Q: What does PBEsol give for orthorhombic caesium peroxide (CsO) in Immm?
A: The directional harmonic mean hole mass ⟨1/m_h*⟩⁻¹ is 1.509 m0.

Task: estimate the GLLB-SC result for monoclinic hafnium(IV) chloride (HfCl4) in P2/c (remark: doubtful).
Answer: directional harmonic mean hole mass ⟨1/m_h*⟩⁻¹ 1.809 m0

Q: What does PBE give for monoclinic MgLiNaGeO4 in C2/m (2 + 2 superlattice) (remark: doubtful)?
A: The directional harmonic mean hole mass ⟨1/m_h*⟩⁻¹ is 1.171 m0.

Task: estimate the r2SCAN+rVV10 result for orthorhombic Al2InN3 in Imm2 (remark: doubtful).
Answer: directional harmonic mean hole mass ⟨1/m_h*⟩⁻¹ 1.305 m0

Task: estimate the SCAN result for rock-salt calcium monoselenide in Fm-3m.
Answer: directional harmonic mean hole mass ⟨1/m_h*⟩⁻¹ 0.433 m0

Task: estimate the PBE result for monoclinic GaInSeS in Pm (1 + 1 superlattice).
Answer: directional harmonic mean hole mass ⟨1/m_h*⟩⁻¹ 0.446 m0

Q: What does r2SCAN give for trigonal Mg2PbHgSe4 in P3m1 (2 + 2 superlattice)?
A: The directional harmonic mean hole mass ⟨1/m_h*⟩⁻¹ is 0.359 m0.

Task: estimate the PBEsol result for monoclinic NbTaY2O8 in P2 (1 + 1 superlattice).
Answer: directional harmonic mean hole mass ⟨1/m_h*⟩⁻¹ 1.764 m0

Q: What does PBEsol+D3(BJ) give for monoclinic Ga3Al3P4As2 in Cm (2 + 2 superlattice)?
A: The directional harmonic mean hole mass ⟨1/m_h*⟩⁻¹ is 0.261 m0.

Task: estimate the PBEsol result for LiAlS2 in P3m1 (remark: doubtful).
Answer: directional harmonic mean hole mass ⟨1/m_h*⟩⁻¹ 0.942 m0

Q: What does r2SCAN+D3(BJ) give for orthorhombic CuRbS2 in Cmcm (remark: doubtful)?
A: The directional harmonic mean hole mass ⟨1/m_h*⟩⁻¹ is 1.482 m0.

Q: What does optB88-vdW give for WS2 in P63/mmc?
A: The directional harmonic mean hole mass ⟨1/m_h*⟩⁻¹ is 0.689 m0.
Experiment gives WS2 (single layer, P63/mmc) a hole mass of 0.4 m_e (monolayer, film, 110 K, ARPES).

Q: What does LDA give for SnPbS2 in Pmn21 (2 + 2 superlattice)?
A: The directional harmonic mean hole mass ⟨1/m_h*⟩⁻¹ is 0.331 m0.

Task: estimate the PBEsol result for hexagonal delafossite copper scandium oxide (remark: doubtful).
Answer: directional harmonic mean hole mass ⟨1/m_h*⟩⁻¹ 1.842 m0

Q: What does rev-vdW-DF2 give for tetragonal SnPbF2I2 in P4mm?
A: The directional harmonic mean hole mass ⟨1/m_h*⟩⁻¹ is 0.876 m0.

Task: estimate the PBEsol result for GaAlP2 in P-4m2.
Answer: directional harmonic mean hole mass ⟨1/m_h*⟩⁻¹ 0.270 m0